Simulation summary

AsCuGaPt in No. 156 was studied in MACE-MPA-0 (machine-learned potential) (remark: without LO-TO splitting), where its highest phonon wavenumber at q = 0 (without LO–TO splitting) equals 210 1/cm.

Within PET-OMAD-S+D3(BJ) (machine-learned potential), MgS$_{2}$SeZn$_{2}$ in No. 156 (remark: without LO-TO splitting) is found to have a highest phonon wavenumber at q = 0 (without LO–TO splitting) of 371 1/cm.

Ge$_{2}$Si$_{4}$TaW$_{2}$ in No. 8 was studied in MACE-MPA-0 (machine-learned potential) (remark: without LO-TO splitting), where its highest phonon wavenumber at q = 0 (without LO–TO splitting) equals 364 1/cm.

Within PBE+D3(BJ), Se$_{2}$SnZn in No. 160 (remark: without LO-TO splitting) is found to have a highest phonon wavenumber at q = 0 (without LO–TO splitting) of 240 1/cm.

ordered CoSi$_{0.25}$Ge$_{0.75}$ in No. 8 was studied in SevenNet-l3i5 (machine-learned potential) (remark: without LO-TO splitting), where its highest phonon wavenumber at q = 0 (without LO–TO splitting) equals 369 1/cm.

ordered YSc$_{0.5}$Al$_{0.5}$N$_{2}$ in No. 160 was studied in PBE (remark: without LO-TO splitting), where its highest phonon wavenumber at q = 0 (without LO–TO splitting) equals 624 1/cm.

ordered In$_{0.4}$Ga$_{0.6}$P in No. 160 was studied in PBEsol (remark: without LO-TO splitting), where its highest phonon wavenumber at q = 0 (without LO–TO splitting) equals 373 1/cm.

AsGaNi$_{2}$ in No. 26 was studied in PBEsol (remark: without LO-TO splitting), where its highest phonon wavenumber at q = 0 (without LO–TO splitting) equals 284 1/cm.

ordered PtNiGe$_{0.5}$Si$_{0.5}$ in No. 156 was studied in SevenNet-l3i5 (machine-learned potential) (remark: without LO-TO splitting), where its highest phonon wavenumber at q = 0 (without LO–TO splitting) equals 354 1/cm.

Co$_{4}$Ru in No. 12 was studied in PET-OMat-S (machine-learned potential) (remark: without LO-TO splitting), where its highest phonon wavenumber at q = 0 (without LO–TO splitting) equals 239 1/cm.

Within PBEsol, W2MoSi6 in C222 (remark: without LO-TO splitting) is found to have a highest phonon wavenumber at q = 0 (without LO–TO splitting) of 422 1/cm.

Ni2O3 in R-3c was studied in SevenNet-0 (machine-learned potential) (remark: without LO-TO splitting), where its highest phonon wavenumber at q = 0 (without LO–TO splitting) equals 356 1/cm.

Within PET-OMAD-S (machine-learned potential), ordered In$_{0.6}$Al$_{0.4}$As in No. 44 (remark: without LO-TO splitting) is found to have a highest phonon wavenumber at q = 0 (without LO–TO splitting) of 342 1/cm.

Within PET-OMAD-S (machine-learned potential), AsIMg$_{2}$ in No. 160 (remark: without LO-TO splitting) is found to have a highest phonon wavenumber at q = 0 (without LO–TO splitting) of 341 1/cm.

CaCdI$_{4}$ in No. 10 was studied in PBE+D3(BJ) (remark: without LO-TO splitting), where its highest phonon wavenumber at q = 0 (without LO–TO splitting) equals 203 1/cm.

GeHfNiSi in No. 11 was studied in PET-OMat-S (machine-learned potential) (remark: without LO-TO splitting), where its highest phonon wavenumber at q = 0 (without LO–TO splitting) equals 344 1/cm.

Within PET-OMat-S (machine-learned potential), Si$_{4}$TiV in No. 11 (remark: without LO-TO splitting) is found to have a highest phonon wavenumber at q = 0 (without LO–TO splitting) of 447 1/cm.

Within PBEsol, ordered Ba$_{0.5}$Sr$_{0.5}$ZrO$_{3}$ in No. 121 (remark: without LO-TO splitting) is found to have a highest phonon wavenumber at q = 0 (without LO–TO splitting) of 786 1/cm.

In the lab, Sb2SeTe2 (rhombohedral tetradymite-type, R-3m) shows a highest zone-centre phonon of 168 cm⁻¹ (300 K, polarised micro-Raman). Within PET-OMat-S (machine-learned potential), Sb$_{2}$SeTe$_{2}$ in No. 6 (remark: without LO-TO splitting) is found to have a highest phonon wavenumber at q = 0 (without LO–TO splitting) of 180 1/cm.

MoO$_{4}$Si in No. 65 was studied in PET-OMAD-S (machine-learned potential) (remark: without LO-TO splitting), where its highest phonon wavenumber at q = 0 (without LO–TO splitting) equals 863 1/cm.

Within PET-OMAD-S (machine-learned potential), Sr4PdPb in Pmn21 (remark: without LO-TO splitting) is found to have a highest phonon wavenumber at q = 0 (without LO–TO splitting) of 143 1/cm.

FeMnTiV in No. 99 was studied in PBEsol (remark: without LO-TO splitting), where its highest phonon wavenumber at q = 0 (without LO–TO splitting) equals 391 1/cm.

Within SevenNet-0 (machine-learned potential), ordered Sb$_{2}$Te$_{2.5}$Se$_{0.5}$ in No. 8 (remark: without LO-TO splitting) is found to have a highest phonon wavenumber at q = 0 (without LO–TO splitting) of 158 1/cm.

Mo$_{2}$Ta$_{2}$W in No. 12 was studied in EAM (force field) (remark: without LO-TO splitting), where its highest phonon wavenumber at q = 0 (without LO–TO splitting) equals 241 1/cm.

WRuO4 in Cmmm was studied in PBEsol (remark: without LO-TO splitting), where its highest phonon wavenumber at q = 0 (without LO–TO splitting) equals 773 1/cm.

Within PBEsol, ordered In$_{0.2}$Al$_{0.8}$P$_{0.4}$As$_{0.6}$ in No. 160 (remark: without LO-TO splitting) is found to have a highest phonon wavenumber at q = 0 (without LO–TO splitting) of 432 1/cm.

In the lab, C (P63/mmc) shows a highest zone-centre phonon of 1588 cm⁻¹ (graphite, E2u intralayer mode, IR active, infrared reflectance). 2H graphite (carbon) was studied in LDA (remark: without LO-TO splitting), where its highest phonon wavenumber at q = 0 (without LO–TO splitting) equals 1617 1/cm.

Within MACE-MPA-0 (machine-learned potential), Fe2SeTe in Pmmn (remark: without LO-TO splitting) is found to have a highest phonon wavenumber at q = 0 (without LO–TO splitting) of 184 1/cm.

ScSi$_{4}$V in No. 22 was studied in PBEsol (remark: without LO-TO splitting), where its highest phonon wavenumber at q = 0 (without LO–TO splitting) equals 470 1/cm.

ZrTiSi2 in Pmc21 was studied in PET-MAD-S 1.6 (machine-learned potential) (remark: without LO-TO splitting), where its highest phonon wavenumber at q = 0 (without LO–TO splitting) equals 426 1/cm.

C$_{3}$NbTa$_{2}$ in No. 71 was studied in PET-OMAD-S (machine-learned potential) (remark: without LO-TO splitting), where its highest phonon wavenumber at q = 0 (without LO–TO splitting) equals 652 1/cm.

Within PET-OMat-S (machine-learned potential), Hf4ZrN5 in Immm (remark: without LO-TO splitting) is found to have a highest phonon wavenumber at q = 0 (without LO–TO splitting) of 512 1/cm.